First-principles data

Compound; Symmetry; Case; Theory; Remark; Volume [Å³/atom]; observed
NiBiNO; P4/nmm, no. 129; at 12 GPa; r2SCAN-L; -; 12; -
Ag₃TaSSe₃; R3m, no. 160; +2% biaxial strain in the (11-20) plane; PET-OMat-S (machine-learned potential); -; 31; -
Sn₃Te₄; C2/m, no. 12; -; DFT (r2SCAN); doubtful; 33; -
β-acetonitrile (methyl cyanide); Cmc2₁, no. 36; at 2 GPa; HSE06+D3; -; 9; C2H3N (Cmc21) at ambient pressure: volume = 10.74 Å³/atom (206 K, diffraction)
BaScAuTe3; Cmcm; -; DFT (r2SCAN); -; 31; -
Nb₄Ag₃; P6/mmm, no. 191; -; DFT (r2SCAN); -; 18; -
ordered In₀.₄Al₀.₆N; C2/m, no. 12; +2% biaxial strain in the (001) plane; DFT (r2SCAN); -; 10; -
SbGaSeTe₂; R3m, no. 160; at 4 GPa; rev-vdW-DF2; -; 26; -
Hf₂Co₂Ag; P4/mbm, no. 127; -; DFT (r2SCAN); -; 16; -
Sc6Ru3Pt2; Immm; -; hybrid DFT (HSE06); -; 18; -
In₇Te₁₀; R32, no. 155; -0.75% biaxial strain in the (0001) plane; DFT (PBEsol); -; 35; unstrained In7Te10 (R32): volume = 35.52 Å³/atom (diffraction)
Ca₂CuO₃ (dicalcium cuprate); Immm, no. 71; at 10 GPa; hybrid DFT (HSE06); -; 12; Ca2CuO3 (Immm) at ambient pressure: volume = 12.56 Å³/atom (diffraction)
AgCd₂AlSe₄; I-42m, no. 121; -; DFT-LDA; -; 25; -
KAcCl₄; P4/mmm, no. 123; -; hybrid DFT (HSE06); -; 31; -
CsTaCl₆ (caesium hexachlorotantalate); C2/m, no. 12; -; hybrid DFT (HSE06); -; 36; -
BaIn2SnO6; R-3; -; SevenNet-0 (machine-learned potential); -; 17; -
CdAl₄Sb₄S; R3m, no. 160; -; hybrid DFT (HSE06); -; 29; -
BaCaPb; Pnma, no. 62; at 1 GPa; PET-OMat-S (machine-learned potential); -; 38; -
FeB (iron monoboride); P-6m2, no. 187; +1.5% uniaxial strain along [1-100]; hybrid DFT (HSE06); -; 8; unstrained FeB (Pnma): volume = 8.23 Å³/atom (300 K, diffraction)
YSi₂ (yttrium disilicide); Cmcm, no. 63; -; DFT (PBEsol); -; 19; YSi2 (P6/mmm): volume = 17.53 Å³/atom (diffraction)
Ba2TcSe4; I4/mmm; -1.2% biaxial strain in the (100) plane; DFT (PBEsol); -; 27; -
Co₃Mn; P-6m2, no. 187; -; SevenNet-0 (machine-learned potential); -; 10; -
In6AlAs6Bi; R3m; -; SevenNet-l3i5 (machine-learned potential); -; 30; -
PrRhNiPbSb; P4/nmm; -; PET-OMat-S (machine-learned potential); -; 21; -
Ta6WMo5; Immm; -; hybrid DFT (HSE06); -; 17; -
Sb3S3O2; I4/mmm; -1.5% biaxial strain in the (001) plane; rev-vdW-DF2; -; 19; -
NiCN₂ (nickel cyanamide); Cmcm, no. 63; -; SevenNet-l3i5 (machine-learned potential); -; 10; NiCN2 (P63/mmc): volume = 9.98 Å³/atom (293 K, diffraction)
Nb₃Os; P4/mmm, no. 123; -; DFT (PBEsol); -; 16; Nb3Os (Pm-3n): volume = 16.79 Å³/atom (diffraction)
Nb₂Se; P4/nmm, no. 129; +2% biaxial strain in the (001) plane; HSE06+D3(BJ); -; 18; unstrained Nb2Se (C2/m): volume = 18.51 Å³/atom (diffraction)
Ge₂Sn₂STe₃; P4/mmm, no. 123; -; DFT (PBEsol); -; 27; -
Co3Al3Si; R-3m; -; hybrid DFT (HSE06); -; 12; -
Sc4Co2NiZn; R-3m; +3% uniaxial strain along [1-100]; DFT (r2SCAN); -; 16; -